First-principles data

Within DFT-PBEsol, Al9Ga3N2 (P-3m1) is found to have a formation enthalpy of -0.09 eV per atom.

Sr2MgPb3 (Cm) was studied in hybrid DFT (HSE06), where its calculated band-gap energy equals 0.00 eV.

Within DFT (r2SCAN), Nb11W (Immm) (at 10 GPa) is found to have a volume of 16.9 Å3/atom.

Within rVV10, Mn2CoS2O4 (Cm) (uniaxially strained by -0.8% along [010]) is found to have a density of electronic states g(E) within roughly 0.2 eV on either side of the Fermi level of 0.415 states/eV per atom, a degree of spin polarisation around EF of 78.46 %, a maximum local spin moment of 2.585 μ_B, an energy difference ΔE with respect to the unstrained lattice of 0.109 meV per atom and a σ (uniaxial, tension positive) of -0.738 GPa.

Within DFT (LDA), C2F6Se (P21/m) (at 1.5 GPa) is found to have a calculated band-gap energy of 2.82 eV.

Within DFT (r2SCAN), Sr4MgO5 (I4/mmm) is found to have a formation enthalpy of -2.86 eV per atom.

Within DFT (r2SCAN), MoN (molybdenum mononitride) (P63/mmc) is found to have a volume of 10.0 Å3/atom. When MoN (P63mc) is measured, the volume is 10.01 Å³/atom (diffraction).

Ta2IrAl5 (C2/m) was studied in DFT (r2SCAN), where its formation enthalpy equals -0.31 eV per atom.